Computed values

With PBEsol, we obtain for Ba6Ni5O15 in R32 (at 6 GPa) a largest spin moment on one atom of 1.467 μB.
With r²SCAN, we obtain for FeIr2 in P-3m1 (parallel magnetic moments) a largest spin moment on one atom of 3.103 μB.
Calculations on LaNiO6Br in P312 (120° spiral spin structure) with HSE06 yield a largest spin moment on one atom of 1.681 μB.
Calculations on KMnBiCl6 in P312 (spins ferromagnetic) with LDA (remark: doubtful: it relaxed to a cell whose proportions differ from the given one's by over 8%) yield a largest spin moment on one atom of 4.489 μB.
Calculations on BaOsF6 in R-3m (at 2.5 GPa) with HSE06 (remark: doubtful: the result may have an error that comes from the set-up or the analysis) yield a largest spin moment on one atom of 1.237 μB.
With r²SCAN, we obtain for trirutile Ta2VO6 (remark: not the ground state) a largest spin moment on one atom of 2.446 μB and a median energy of the optical transitions of 2.231 eV.
Calculations on Na2LiFeH6 in P-3m1 (spins parallel) with PBEsol+SOC yield a largest spin moment on one atom of 1.082 μB and a largest orbital moment on one atom, in size of 0.259 μB.
Calculations on YCr2AlO6 in R3 (R3 ordered phase, 62% dissimilar pairs) with HSE06 (remark: not the ground state) yield a largest spin moment on one atom of 2.617 μB and an energy relative to the R3 order with 100% unlike pairs of -1.340 meV/atom.
Calculations on UO2Br in Cmcm with LDA+U+SOC yield a largest spin moment on one atom of 0.205 μB and a largest orbital moment on one atom, in size of 0.404 μB.
Calculations on HfReIr2Co2Al2 in P-4m2 with WC (remark: doubtful: the smearing may have much effect on the result) yield a largest spin moment on one atom of 0.000 μB.
With LDA, we obtain for VTe in Cmcm a largest spin moment on one atom of 1.707 μB.
Calculations on Y5ScFe2O2 in Amm2 (on the lattice of Y5ScGa2O2) with HISS yield a largest spin moment on one atom of 2.895 μB.
Calculations on Sr2NiTeO6 in Immm (spins up-up-down) with BEEF-vdW yield a largest spin moment on one atom of 1.557 μB and an energy relative to the parallel start of -76.70 meV per Ni atom.
Calculations on 1T-Gd2CCl2 in P-3m1 with r2SCAN+SOC yield a largest spin moment on one atom of 6.751 μB and a largest orbital moment on one atom, in size of 0.006 μB.
With PBE+U, we obtain for LiEu2Ga7 in P-4m2 a largest spin moment on one atom of 6.730 μB.
With r2SCAN+rVV10, we obtain for BiCrCl6 in C2 (parallel magnetic moments) a largest spin moment on one atom of 2.688 μB.
Calculations on KWOsO6 in P312 with TM yield a largest spin moment on one atom of 2.058 μB and a median energy of the optical transitions of 5.218 eV.
With HSE06, we obtain for Ba2MnO4 in I4/mmm a largest spin moment on one atom of 2.942 μB.
With r2SCAN+rVV10, we obtain for CrPd2O6 in C2/m (ferromagnetic (110) planes stacked antiferromagnetically) a largest spin moment on one atom of 2.066 μB and an energy relative to the ferromagnetic start of 44.49 meV per Cr atom.
With PBEsol, we obtain for CsRbNiF5 in Imm2 a largest spin moment on one atom of 0.709 μB.
With HSE06, we obtain for HfCr2N in Amm2 (remark: doubtful) a largest spin moment on one atom of 3.304 μB.
Calculations on Cs2NiF4 in I4/mmm with LDA yield a largest spin moment on one atom of 1.544 μB.
With r²SCAN, we obtain for Cs2RbFeF6 in I4/m (ferromagnetic (110) planes stacked antiferromagnetically) a largest spin moment on one atom of 4.264 μB.
Calculations on Ba2GdMoO6 in P-1 with PBE+U yield a largest spin moment on one atom of 6.830 μB.
With PBEsol+SOC, we obtain for Cs2KVBr6 in Fm-3m (ferromagnetic (001) planes stacked antiferromagnetically) a largest spin moment on one atom of 1.888 μB and a largest orbital moment on one atom, in size of 0.151 μB.
Calculations on RbLiRhF6 in P312 with TASK yield a largest spin moment on one atom of 0.711 μB.
Calculations on ReTe2Cl12 in P-1 with rev-vdW-DF2 yield a largest spin moment on one atom of 2.189 μB.
With WC, we obtain for Mn2RhSe4 in C2/m (parallel magnetic moments) a largest spin moment on one atom of 2.671 μB.
With PBEsol+U, we obtain for Ca2CrSbO6 in C2/m (spins parallel) a largest spin moment on one atom of 2.619 μB. As measured, Ca2CrSbO6 (P21/c) has an ordered moment of 2.6 μB (for Cr, low-temperature neutron powder diffraction).
Calculations on Rb2FeF5 in P4/mmm (uniaxial strain ε = +1.5% along [001]) with PBEsol (remark: doubtful: the result may have an error that comes from the set-up or the analysis) yield a largest spin moment on one atom of 3.823 μB. As measured, unstrained Rb2FeF5 (Pnma) has an ordered moment of 3.4 μB (for Fe, extrapolated to low temperature, non-collinear, neutron diffraction).
With PBEsol+U+SOC, we obtain for plutonium(III) oxysulfide in P-3m1 (uniaxial strain ε = +1.6% along [0001]) a largest spin moment on one atom of 4.708 μB and a largest orbital moment on one atom, in size of 3.519 μB.
Calculations on HfZrVTe6 in Cm (FM ordering) with HSE06+D3(BJ) yield a largest spin moment on one atom of 1.979 μB.